Computed values

δ′-NTi2, uniaxial [001] strain of +2.4%
functional: GFN1-xTB (tight binding)
energy relative to the unstrained structure: 3.032 meV per atom
uniaxial stress (tension positive): 3.051 GPa

C2N2S2Se (Pnma), +3.6% biaxial strain in the (001) plane
functional: r2SCAN+D3(BJ)
hole effective mass (harmonic mean over directions): 2.587 m₀
energy relative to the unstrained structure: 2.676 meV per atom
mean biaxial stress (tension positive): 0.614 GPa

CaGaGeLa (Amm2)
functional: vdW-DF3-opt1
electronic DOS in a window of about ±0.2 eV centered on the Fermi energy: 0.494 states/eV per atom
average band velocity magnitude at EF: 3.096 10⁵ m/s

Mo3GeSi5 (I4mm)
functional: HSE06 hybrid DFT
computed E_gap: 0.00 eV

Ca6FNSiSn (F-43m)
functional: DFT-LDA
Voigt–Reuss–Hill shear modulus: 48.59 GPa
Hill-averaged Young's modulus: 114.5 GPa
stiffness matrix element C11: 124.2 GPa
stiffness matrix element C12: 27.01 GPa
stiffness matrix element C44: 48.59 GPa
VRH Poisson's ratio: 0.179

Ag3BiSe4 (I-42m), +2.4% (001) biaxial strain, out-of-plane dimension fixed
functional: MVS
electronic DOS in a window of about ±0.2 eV centered on the Fermi energy: 0.492 states/eV per atom

Cr8Sn (I4/mmm)
functional: r2SCAN meta-GGA
electronic DOS in a window of about ±0.2 eV centered on the Fermi energy: 1.151 states/eV per atom

F6InRu (R-3m)
functional: HSE06 hybrid DFT
remark: not the ground state
computed E_gap: 1.98 eV

Au2CoNi3Si6 (P4mm)
functional: vdW-DF2
formation energy from the elements: 0.13 eV atom⁻¹

Ti5Pd2NiSi8 (Pm), -2% biaxial strain in the (001) plane
functional: GGA-PBEsol
electronic DOS in a window of about ±0.4 eV centered on the Fermi energy: 0.440 states/eV per atom
energy relative to the unstrained structure: 9.311 meV per atom
mean biaxial stress (tension positive): -5.271 GPa

F4Sb (P1)
functional: vdW-DF-C09
computed E_gap: 3.52 eV

HgMgZr (P4/nmm), lattice fixed to that of MgZrZn
functional: r2SCAN meta-GGA
bulk elastic modulus: 110 GPa

AuCs (Pm-3m)
functional: GGA-PBEsol
remark: without LO-TO splitting
highest-frequency Γ mode without LO–TO splitting: 60 cm-1

paratellurite (O2Te), uniaxial [001] strain of +2%
functional: GGA-PBEsol
computed Eg (direct): 2.885 eV
expt.: unstrained O2Te (alpha-O2Te (paratellurite), P41212): smallest direct gap 3.79 eV (powder, diffuse reflectance spectroscopy)

CoCu2Sc3 (P4/mmm)
functional: vdW-DF-C09
total magnetic moment per atom: 0.06 μ_B/atom

AlCa2Zn7 (P-4m2)
functional: GGA-PBEsol
crystallographic density Dx: 5.151 g/cm^3
average nearest-neighbor distance: 2.630 angstrom
⟨dNN⟩ (Ca site, 16-fold coordination): 3.279 angstrom

CSiY3 (Pm-3m)
functional: r2SCAN meta-GGA
crystallographic density Dx: 4.621 g/cm^3
average nearest-neighbor distance: 2.596 angstrom
a-axis length: 4.795 angstrom
⟨dNN⟩ (Si site, 12-fold coordination): 3.391 angstrom

LaO6PtSb (P312), -2.4% (10-10) biaxial strain, out-of-plane dimension fixed
functional: B3LYP
computed Eg (direct): 4.734 eV

L12 AgPt3
functional: OFR2
remark: doubtful
electronic DOS in a window of about ±0.2 eV centered on the Fermi energy: 0.914 states/eV per atom

BaO3Sn (R-3)
functional: MACE-MPA-0 (machine-learned potential)
Voigt–Reuss–Hill shear modulus: 32.67 GPa
Hill-averaged Young's modulus: 86.74 GPa
stiffness matrix element C11: 166.5 GPa
stiffness matrix element C12: 86.46 GPa
stiffness matrix element C13: 45.14 GPa
stiffness matrix element C33: 105.2 GPa
expt.: BaO3Sn (Pm-3m): shear modulus 99.9 GPa (polycrystal, 95% dense, ultrasonic pulse-echo); BaO3Sn (cubic, Pm-3m): Young's modulus 244 GPa (ceramic, 298 K, about 95% dense)

In2O3 (C2/m)
functional: r2SCAN meta-GGA
V/N: 12.3 Å3/atom
expt.: In2O3 (R-3c): volume 12.61 Å³/atom (diffraction)

CoNiCu3 (Cm), +1.8% shear strain between [001] and [010]
functional: MACE-MPA-0 (machine-learned potential)
energy relative to the unstrained structure: 1.107 meV per atom
shearing stress (τ): 1.692 GPa

F6MnTi (Fm-3m)
functional: TASK
total magnetic moment per atom: 0.62 μ_B/atom

Pd7PtW (Imm2)
functional: MGGAC
electronic DOS in a window of about ±0.2 eV centered on the Fermi energy: 0.694 states/eV per atom